DFT results

compound & symmetry & system & observed & theory & remark & result \\
\hline
Pd3TeS4Se & R3, rhombohedral & - & - & rVV10 & - & bulk modulus 60 GPa \\
CsF2 & I4/mmm, tetragonal & applied [110]–[001] shear of +3.6% & - & HSE06 & - & lowest optical phonon at the zone centre (negative if imaginary) 105.1 cm⁻¹ \\
Cs2BaCd2Se4 & C2/m, monoclinic & - & - & r2SCAN & - & volume 35.8 Å³/atom \\
Mg2CoCu3 & R-3m, rhombohedral & - & - & PBEsol & - & elastic Debye temperature 406.5 K \\
Sr2Al2O5 & C2/m, monoclinic & - & - & r2SCAN & - & mean distance from the Al site to its 6 nearest neighbours 2.022 Å \\
PNO & Cc & - & - & B1WC & - & computed smallest direct gap 7.109 eV \\
Ti4Si3GeTe4 & I-42m, tetragonal & - & - & LDA & - & density of states within about 0.4 eV of the Fermi level 0.342 states/eV per atom \\
HfSi5C6 & R3 & +1.5% biaxial strain in the (0001) plane & - & r2SCAN & - & energy relative to the unstrained cell 7.861 meV/atom; mean in-plane stress, positive in tension 7.389 GPa \\
GaAl2P2As & I-4m2, tetragonal & - & - & rSCAN & - & hole mass (harmonic mean over directions) 0.281 m_e \\
LaSc2In3 & P4/mmm, tetragonal & - & - & r2SCAN & - & density of states within about 0.4 eV of the Fermi level 0.704 states/eV per atom \\
AlGa4P4Sb & R3m, rhombohedral & - & - & PBEsol & - & elastic constant C44 37.70 GPa; Poisson's ratio (Hill average) 0.264; Vickers hardness (empirical estimate) 6.315 GPa; longitudinal speed of sound in a polycrystal 5.560 km/s; transverse speed of sound in a polycrystal 3.150 km/s; elastic Debye temperature 373.7 K \\
Zr3S2Se4 & P-3m1, trigonal & +1% biaxial strain parallel to (0001) & - & GFN1-xTB (tight binding) & doubtful: it relaxed to a cell whose proportions differ from the given one's by over 8% & volume 23.7 Å³/atom \\
pyrite-type GeN2 & - & (001) biaxial strain, ε∥ = +1.5%, ε⊥ = 0 & - & HSE06 & - & computed smallest direct gap 3.957 eV \\
β-cristobalite silicon dioxide & I-42d, tetragonal & -2% [110] uniaxial strain & unstrained SiO2 (P42/mnm): optical gap = 8.75 eV (single crystal, 290 K, optical absorption threshold) & r2SCAN & - & computed smallest direct gap 6.587 eV \\
Ta7Mo & P4/mmm & - & - & PET-OMat-S (machine-learned potential) & without LO-TO splitting & highest zone-center phonon 182 cm-1 \\
rocksalt gallium(III) arsenide & - & - & GaAs (cubic, F-43m): bulk modulus = 75 GPa & PBEsol & - & bulk modulus 83 GPa \\
Sn3GeSe4 & Pm & -0.75% uniaxial strain along [010] & - & r2SCAN+rVV10 & - & lattice constant a 4.606 Å; lattice constant b 4.012 Å; lattice constant c 11.41 Å; density 5.862 g/cm³; mean distance to the nearest neighbour 2.677 Å; shortest distance from Se to its first shell of neighbours 2.547 Å \\
ordered Mg0.5Cd0.5Y & P4mm, tetragonal & - & - & PET-OMat-S (machine-learned potential) & - & elastic constant C44 36.19 GPa; Poisson's ratio (Hill average) 0.271; longitudinal speed of sound in a polycrystal 3.807 km/s; transverse speed of sound in a polycrystal 2.135 km/s; elastic Debye temperature 234.8 K \\
InGaAl2Sb4 & P3m1, trigonal & - & - & PET-MAD-S 1.6 (machine-learned potential) & - & bulk modulus 48 GPa \\
K3LuNb2O8 & P-3m1, trigonal & - & - & LDA & doubtful: it includes the strain energy of another functional's geometry & formation energy -2.91 eV/atom \\
In2AlGaSe6 & P1, triclinic & at a pressure of 8 GPa & - & PBEsol & doubtful & static dielectric constant 13.6 \\
WMo2S4Te2 & Cm & +2% uniaxial strain along [010] & - & optB88-vdW & - & computed smallest direct gap 1.095 eV \\
Sn3Ge8Pb & P3m1 & -0.75% biaxial strain in the (11-20) plane & - & sX-LDA & - & computed band gap 0.00 eV \\
Ti2PtAl5 & Cmmm & - & - & r2SCAN & - & resistivity at 300 K 15.1 μΩ cm \\
CdMgSSe & P-4m2, tetragonal & - & - & PBEsol & - & lowest optical phonon at the zone centre (negative if imaginary) 42.93 cm⁻¹; mean electronic relative permittivity 5.532; long-wavelength refractive index (mean over directions) 2.352; birefringence (extraordinary less ordinary index) -0.024 \\
HfZr3Ta4N4 & I4mm, tetragonal & - & - & PET-OMat-S (machine-learned potential) & - & formation energy -1.18 eV/atom \\
Cd2YAsO6 & R3, rhombohedral & - & - & PBEsol & without LO-TO splitting & highest zone-center phonon 716 cm-1 \\
In3AlAs2P2 & P3m1, trigonal & - & - & r2SCAN & without LO-TO splitting & highest zone-center phonon 364 cm-1 \\
TaMoN & P4/nmm, tetragonal & - & - & MACE-MPA-0 (machine-learned potential) & - & lowest optical phonon at the zone centre (negative if imaginary) 63.83 cm⁻¹ \\
In2Ga3As4Sb & R3m, rhombohedral & -1% biaxial strain parallel to (0001) & - & r2SCAN & - & strain normal to the (0001) plane 0.502 % \\
RbK2P & Fm-3m & - & - & HSE06 & - & computed band gap 1.60 eV \\
IrPdGe4 & P4/mmm & - & - & HSE06 & - & density of states within about 0.2 eV of the Fermi level 0.204 states/eV per atom \\